Simulation summary

According to PBE, ordered Ba0.5Sr0.5TiTe3 in P-6m2, No. 187 has a volume of 32 A^3/atom.
According to GFN1-xTB (tight binding), ordered AgBr0.25Cl0.75 in P-43m, No. 215 has a volume of 29 A^3/atom.
According to PBE, ordered PbZr0.5Ti0.5O3 in Imm2, No. 44 has a volume of 14 A^3/atom.
According to r2SCAN, Mo3TaCN3 in P3m1, No. 156 has a volume of 10 A^3/atom.
At the PBE level, K2HN in R3m, No. 160 shows a volume of 22 A^3/atom.
At the MACE-MPA-0+D3(BJ) (machine-learned potential) level, SnSSe in C2/m, No. 12 shows a volume of 24 A^3/atom.
According to LDA, ordered MoS0.75Te0.25Se in Pm, No. 6 has a volume of 19 A^3/atom.
At the r2SCAN level, Au4GaBa in P6/mmm, No. 191 shows a volume of 23 A^3/atom.
According to r2SCAN+D3(BJ), ordered In0.5Ga0.5Se in P-3m1, No. 164 has a volume of 27 A^3/atom.
According to CHGNet 0.3.0 (machine-learned potential), CuAu-ordered Al0.5Ga0.5N has a volume of 11 A^3/atom.
At the PBEsol level, ordered Zn0.25Cd0.75O in Pm-3m, No. 221 shows a volume of 12 A^3/atom.
According to WC, barium tellurite in P21/m, No. 11 has a volume of 18 A^3/atom. In the lab, it shows a volume of 18.76 Å³/atom (diffraction).
According to PET-MAD-S 1.6 (machine-learned potential), Si5C7 in P1, No. 1 has a volume of 9 A^3/atom.
According to PBE, ReSTe in F-43m, No. 216 has a volume of 22 A^3/atom. In the lab, it shows a volume of 21.19 Å³/atom (diffraction).
According to PBEsol, Sc2AsPO8 in I-4m2, No. 119 has a volume of 11 A^3/atom.
At the PBEsol level, lead sesquioxide in Cmcm, No. 63 shows a volume of 15 A^3/atom. Experiment gives Pb2O3 (P21/c) a volume of 15.28 Å³/atom (diffraction).